First-principles data

PtTeSe$_3$S in P1 was studied in rVV10 (remark: doubtful: the gap is so narrow that the bands may be crossed or inverted), where its theoretical band gap E$_g$ equals 0.0 eV.
Within DFT-PBEsol, the (100) surface of Ta2VO6 in P42/mnm (7.1 Å film) (remark: not the ground state) is found to have a theoretical band gap E$_g$ of 0.0 eV.
Within HSE12, a (010)-cut slab of Ti$_5$In (thickness ≈ 12 Å) is found to have a theoretical band gap E$_g$ of 0.0 eV.
Within DFT-HSE06, Au$_2$Bi$_3$ in P6$_3$/mmc is found to have a theoretical band gap E$_g$ of 0.0 eV.
Within DFT-HSE06, Ta$_4$CoSi(100) in I422 (film thickness 9.2 Å) is found to have a theoretical band gap E$_g$ of 0.0 eV.
Cs$_2$Ni$_3$S$_4$(110) in Fmmm (film thickness 10.1 Å) was studied in r2SCAN+rVV10 (remark: doubtful: the gap is so narrow that the bands may be crossed or inverted), where its theoretical band gap E$_g$ equals 0.1 eV.
Within DFT-r2SCAN, Nb$_2$NiAl$_3$(10$\bar{1}$0) in P6$_3$/mmc (film thickness 4.4 Å) is found to have a theoretical band gap E$_g$ of 0.0 eV.
The (001) surface of Pb3S2I2 in C2/m (16.2 Å film) was studied in r2SCAN+SOC, where its theoretical band gap E$_g$ equals 1.4 eV.
CuSnSbSe3 in P21/m was studied in SCAN+rVV10, where its theoretical band gap E$_g$ equals 0.4 eV.
In experiments on bulk BiMnO3 (monoclinic distorted perovskite, C2/c), the band gap is 0.9 eV (powder, soft X-ray emission and absorption). The (100) surface of BiMnO3 in Pnma (11.2 Å film) was studied in DFT-PBEsol, where its theoretical band gap E$_g$ equals 0.0 eV.
La$_2$In(001) in Pnma (film thickness 9.8 Å) was studied in DFT-HSE06, where its theoretical band gap E$_g$ equals 0.0 eV.
PbSbO$_2$Cl in Cmcm was studied in DFT-HSE06, where its theoretical band gap E$_g$ equals 2.8 eV.
A (0001)-cut slab of Ti$_2$W$_3$ (parent-cubic {111} orientation, thickness of about 9 Å, with replacement of the outermost titanium by aluminum) was studied in DFT-r2SCAN, where its theoretical band gap E$_g$ equals 0.0 eV.
Within rev-vdW-DF2, Ca$_4$N$_2$BrI(11$\bar{2}$0) in R$\bar{3}$m (film thickness 5.6 Å) is found to have a theoretical band gap E$_g$ of 0.5 eV.
La$_3$Bi$_2$Te(11$\bar{2}$0) in P$\bar{3}$m1 (film thickness 6.9 Å) was studied in DFT-HSE06, where its theoretical band gap E$_g$ equals 0.0 eV.
MgYPd$_4$Sn$_2$(11$\bar{2}$0) in R$\bar{3}$m (film thickness 11.5 Å) was studied in DFT-HSE06, where its theoretical band gap E$_g$ equals 0.0 eV.
Zr$_5$VRu$_4$(101) in P4/mmm (film thickness 12.7 Å) was studied in DFT-HSE06, where its theoretical band gap E$_g$ equals 0.0 eV.
Within DFT-r2SCAN, the (11-20) surface of ScPt4Al3 in R-3m (10.7 Å film) is found to have a theoretical band gap E$_g$ of 0.0 eV.
TiV$_3$(100) in P4/nmm (film thickness 7.5 Å) was studied in r2SCAN+rVV10, where its theoretical band gap E$_g$ equals 0.0 eV.
Within HSE06+D3, a freestanding sheet of NaAlP$_2$Se$_6$ in C2 (N = 2 layers) is found to have a theoretical band gap E$_g$ of 3.1 eV.
Ge$_2$Te$_3$(11$\bar{2}$0) in R$\bar{3}$m (film thickness 6.1 Å) was studied in mBEEF, where its theoretical band gap E$_g$ equals 0.0 eV.
Within DFT (LDA), Ta2WN3 in P-6m2 is found to have a theoretical band gap E$_g$ of 0.0 eV.
Zr$_2$Ti$_3$Ni$_2$ in C2/m was studied in DFT-r2SCAN, where its theoretical band gap E$_g$ equals 0.0 eV.
A (110)-cut slab of lanthanum dititanate (La$_2$Ti$_2$O$_7$) (around 12 Å in thickness, indices relative to the ordered structure's axes, outermost O exchanged for S) was studied in HISS, where its theoretical band gap E$_g$ equals 4.9 eV.
Within DFT-HSE06, VW$_4$Si$_{10}$(001) in Fmmm (film thickness 11.3 Å) is found to have a theoretical band gap E$_g$ of 0.0 eV.
Within DFT-HSE06, NbCoAl(100) in Pnma (film thickness 9.0 Å) is found to have a theoretical band gap E$_g$ of 0.0 eV.
The (11-20) surface of Nb3WC4 in R-3m (7.8 Å film) was studied in HSE12, where its theoretical band gap E$_g$ equals 0.0 eV.
YGaI$_2$Cl$_2$ in P$\bar{1}$ was studied in DD-r2SCANH, where its theoretical band gap E$_g$ equals 3.4 eV.
SrNiS$_2$O in Cmcm was studied in HSE12, where its theoretical band gap E$_g$ equals 0.0 eV.
CoPdSi(100) in P4/nmm (film thickness 7.0 Å) was studied in r2SCAN+rVV10, where its theoretical band gap E$_g$ equals 0.0 eV.
Within HSEsol, the (100) surface of Co2Pt in C2/m (3.9 Å film) is found to have a theoretical band gap E$_g$ of 0.0 eV.
Measurements on bulk BiCuOS0.5Se0.5 (alloy, P4/nmm) find a band gap of 0.89 eV (infrared diffuse reflectance). A freestanding sheet of Cu$_2$Bi$_2$O$_2$SSe in P4mm (N = 3 layers) was studied in HISS, where its theoretical band gap E$_g$ equals 0.0 eV.